First-principles data

Compound; Symmetry; Case; Theory; Volume [Å³/atom]; experimental value
γ-brass Au9In4; -; +3% (001) biaxial strain; DFT (r2SCAN); 19; unstrained Au9In4 (P-43m): volume = 18.34 Å³/atom (diffraction)
Cu5In2Sn2; P-3m1; at 0.5 GPa; DFT (r2SCAN); 19; -
rhombohedral Ga5N3P2; R3m; -1.5% (0001) biaxial strain; DFT-PBEsol; 14; -
rhombohedral Ca2SnI6; R-3m; -; r2SCAN+rVV10; 41; -
MoTe2; P-6m2; -; rev-vdW-DF2; 26; MoTe2 (P63/mmc): volume = 24.96 Å³/atom (diffraction)
orthorhombic WCrPt6; Pmm2; -; DFT-PBEsol; 15; -
tetragonal CuSiP2; I-42d; under uniaxial strain of -1.2% in the [100] direction; DFT-PBEsol; 18; -
AgBGeS4; I-4; -; MS0; 20; -
triclinic CsB3S5; P1; -; MACE-MPA-0 (machine-learned potential); 24; -
orthorhombic Ta4Pd; Fmmm; -; MACE-MPA-0 (machine-learned potential); 18; -
monoclinic Sr2Mn2CP2; C2/m; -; DFT-PBEsol; 17; -
tetragonal AgSnBi; P42/mmc; -; DFT (r2SCAN); 27; -